Computed values

At the HSE12s level, Sr3CuAg2As3 (space group R32) (-1% biaxial strain in the (10-10) plane) shows a near-Fermi-level density of states (DOS, window half-width ≈ 0.2 eV) of 0.051 states/eV per atom, a total energy per atom referenced to zero strain of 1.743 meV atom⁻¹ and a mean in-plane stress σ∥ (positive = tensile) of -1.159 GPa.
At the HISS level, Al₅PtMg (space group P4/mmm, #123) (remark: doubtful: the k-mesh, or the interpolation on it, may be too coarse) shows a near-Fermi-level density of states (DOS, window half-width ≈ 0.2 eV) of 0.302 states/eV per atom.
At the r²SCAN+rVV10+SOC level, Zr₃HfSc (space group Cm, #8) (+1.6% biaxial strain in the (001) plane) shows a near-Fermi-level density of states (DOS, window half-width ≈ 0.2 eV) of 1.435 states/eV per atom.
At the HSE level, TiNbMoCu (space group F-43m) (-1% biaxial strain in the (001) plane) shows a near-Fermi-level density of states (DOS, window half-width ≈ 0.2 eV) of 0.754 states/eV per atom, an average band velocity magnitude at EF of 4.134 10⁵ m/s, a total energy per atom referenced to zero strain of 1.516 meV atom⁻¹ and a mean in-plane stress σ∥ (positive = tensile) of -1.829 GPa.
According to r²SCAN, Al₂Sc₆CN (space group Fm3̄m, #225) (-2.4% uniaxial strain along [111]) has a near-Fermi-level density of states (DOS, window half-width ≈ 0.2 eV) of 0.312 states/eV per atom, a total energy per atom referenced to zero strain of 7.014 meV atom⁻¹ and a uniaxial stress σ (positive in tension) of -5.356 GPa.
According to PBEsol+SOC, AlFe (space group Cmcm, #63) has a near-Fermi-level density of states (DOS, window half-width ≈ 0.2 eV) of 0.634 states/eV per atom, a maximum site-projected spin moment of 1.787 μB and a magnitude of the largest atomic orbital magnetic moment of 0.063 μB. In the lab, AlFe (Pm-3m) shows an ordered moment of 0 μB (for Fe).
At the SCAN+rVV10 level, InTi₂LaC (space group P4/mmm, #123) (remark: doubtful: the cells may be in different spin or electronic states, so their differences needn't come from the stated change) shows a near-Fermi-level density of states (DOS, window half-width ≈ 0.2 eV) of 0.693 states/eV per atom.
According to GGA-PBEsol, WPt (space group Pmma) has a near-Fermi-level density of states (DOS, window half-width ≈ 0.2 eV) of 0.660 states/eV per atom, an average band velocity magnitude at EF of 3.959 10⁵ m/s, a GH of 164.6 GPa, a Hill-averaged Young's modulus of 423.1 GPa, an isotropic Poisson ratio (VRH) of 0.285 and a longitudinal wave velocity of the polycrystalline aggregate of 5.118 km s⁻¹.
According to HSE, Ge₂Si (space group Fm3̄m, #225) (remark: doubtful: it relaxed to a cell whose proportions differ from the given one's by over 8%) has a near-Fermi-level density of states (DOS, window half-width ≈ 0.2 eV) of 0.393 states/eV per atom and an average band velocity magnitude at EF of 13.07 10⁵ m/s.
According to r²SCAN, In₂Pt₂CdMg (space group P4̄m2, #115) has a near-Fermi-level density of states (DOS, window half-width ≈ 0.2 eV) of 0.395 states/eV per atom.
At the HISS level, IrNi₂ (space group P6̄m2, #187) (remark: doubtful: the cell isn't fully relaxed) shows a near-Fermi-level density of states (DOS, window half-width ≈ 0.2 eV) of 0.360 states/eV per atom, a spin polarization ratio near the Fermi energy of -27.56 % and a maximum site-projected spin moment of 1.255 μB.
At the r²SCAN+SOC level, HgZr₅ (space group P4/mmm, #123) shows a near-Fermi-level density of states (DOS, window half-width ≈ 0.2 eV) of 1.140 states/eV per atom.
At the rev-vdW-DF2 level, GaSrN (space group P4/nmm, #129) (-2% uniaxial strain along [100]) shows a near-Fermi-level density of states (DOS, window half-width ≈ 0.2 eV) of 0.172 states/eV per atom, a total energy per atom referenced to zero strain of 2.201 meV atom⁻¹ and a uniaxial stress σ (positive in tension) of -1.885 GPa.
At the r²SCAN level, TiSiTa2C4 (space group P2/m) (on the lattice of TiAlTa2C4) shows a near-Fermi-level density of states (DOS, window half-width ≈ 0.2 eV) of 0.322 states/eV per atom.
At the r²SCAN level, In₂Cu₂Pt₂TiZr (space group P4̄m2, #115) shows a near-Fermi-level density of states (DOS, window half-width ≈ 0.2 eV) of 0.393 states/eV per atom.
According to PBEsol+SOC, La2PtAg (space group P4/mmm) has a near-Fermi-level density of states (DOS, window half-width ≈ 0.2 eV) of 0.994 states/eV per atom and an average band velocity magnitude at EF of 3.948 10⁵ m/s.
According to GGA-PBEsol, Al₂InP₃ (space group Immm, #71) has a near-Fermi-level density of states (DOS, window half-width ≈ 0.2 eV) of 0.431 states/eV per atom.
At the WC level, GaPdCaBa (space group R3m, #160) shows a near-Fermi-level density of states (DOS, window half-width ≈ 0.2 eV) of 0.958 states/eV per atom.
At the r²SCAN-L level, SnLaAg (space group P4/nmm, #129) shows a near-Fermi-level density of states (DOS, window half-width ≈ 0.2 eV) of 0.313 states/eV per atom.
At the r²SCAN level, ZnPd₄La (space group Cmmm, #65) (-4.5% biaxial strain in the (100) plane) shows a near-Fermi-level density of states (DOS, window half-width ≈ 0.2 eV) of 0.321 states/eV per atom, a total energy per atom referenced to zero strain of 50.25 meV atom⁻¹ and a mean in-plane stress σ∥ (positive = tensile) of -10.01 GPa.
According to HSE, Au3CuAg2 (space group C2/m) (+3% uniaxial strain along [010]) has a near-Fermi-level density of states (DOS, window half-width ≈ 0.2 eV) of 0.220 states/eV per atom, a total energy per atom referenced to zero strain of 1.598 meV atom⁻¹ and a uniaxial stress σ (positive in tension) of 0.567 GPa.
According to DFT-LDA, ZrPtSe₃Te (space group P3m1, #156) (on the lattice of HfZrSe3Te) has a near-Fermi-level density of states (DOS, window half-width ≈ 0.2 eV) of 0.179 states/eV per atom.
According to optB86b-vdW, Ag₃Sr₂ (space group Immm, #71) (on the lattice of Sr2Pd3) has a near-Fermi-level density of states (DOS, window half-width ≈ 0.2 eV) of 0.531 states/eV per atom.
According to TM, 1T-VTe₂ (+6.75% shear strain between [1-100] and [11-20]) has a near-Fermi-level density of states (DOS, window half-width ≈ 0.2 eV) of 0.510 states/eV per atom, an average band velocity magnitude at EF of 3.044 10⁵ m/s, a spin polarization ratio near the Fermi energy of 55.88 % and a maximum site-projected spin moment of 1.367 μB.